At the r2SCAN meta-GGA level, SrCa3N6 (C2/m) shows a ΔHf of -0.7 eV/atom.

At the r2SCAN+D4 level, Al2Si3O8(OH)2·H2O (P1) (ISPIN = 1) shows a ΔHf of -2.5 eV/atom.

At the DFT (PBE) level, Sc2PdPt3Al2 (Pn-3m) shows a ΔHf of -1.1 eV/atom.

Measurements on LiCoO2 (R-3m) find a formation enthalpy of -678.1 kJ/mol, or -1.757 eV/atom (powder, 298 K, high-temperature oxide melt drop solution calorimetry). According to r2SCAN meta-GGA, O2-LiCoO2 (P63mc) has a ΔHf of -1.7 eV/atom.